When Co3V (#221) is calculated with MEAM (force field), the volume per atom is 11 Å^3/atom. Measurements on Co3V (P6/mmm) find a volume of 11.21 Å³/atom (diffraction). We ran DFT-HSE06 on the Al5Co4Ir (100) surface (#65) (t_film = 8.1 Å) (remark: doubtful: it includes the strain energy of another functional's geometry) and found that its specific surface energy is 2.4 J m-2. We ran PBEsol0 on Cd2PbTe3 (#1) and found that its calculated largest gap near E_F is 2.029 eV and its calculated E_gap (HOMO-LUMO) is 2.029 eV. We ran DFT (LDA) on the K2NiF4-type CoF4K2 (001) surface (t_film = 13.0 Å) and found that its workfunction is 2.8 eV.